monoclinic C₆H₂F₄O₂ (space group P2₁/c), +3% biaxial (010) strain at constant perpendicular cell length
functional: r2SCAN+D3(BJ)
theoretical direct band gap: 3.320 eV

tetragonal Cs₂SeCl₂Br₄ (space group I4/mmm)
functional: LC-ωPBE
theoretical direct band gap: 7.638 eV

ScLiO2 (space group P63/mmc)
functional: CAM-B3LYP
theoretical direct band gap: 8.458 eV

triclinic C₁₇H₂₂O₅S (space group P1), at 6 gigapascals
functional: HSE06+D3(BJ)
remark: doubtful: the cell isn't fully relaxed
theoretical direct band gap: 4.485 eV
hole eff. mass (directional harmonic avg.): 2.715 m_e

orthorhombic Bi₂Se₃ (space group Pnma), +1.5% biaxial (001) strain at constant perpendicular cell length
functional: DFT-HSE06
theoretical direct band gap: 1.458 eV
experimental value: unstrained Bi2Se3 (quintuple-layer structure, R-3m): band gap 0.3 eV (ARPES)

rhombohedral PtIn₂GeO₆ (space group R3), under uniaxial strain of +3.6% in the [0001] direction
functional: HISS+SOC
theoretical direct band gap: 1.160 eV
σ_uniaxial (tensile > 0): 11.00 GPa

B8 MgTe, uniaxial [1-100] strain of +1%, laterally clamped
functional: GLLB-SC
theoretical direct band gap: 3.389 eV
experimental value: unstrained MgTe (F-43m): band gap 3.5 eV (quoted in the Experimental column of Table 1)

BaPbHf2O6 (space group Fm-3m)
functional: r2SCAN+rVV10
theoretical direct band gap: 3.669 eV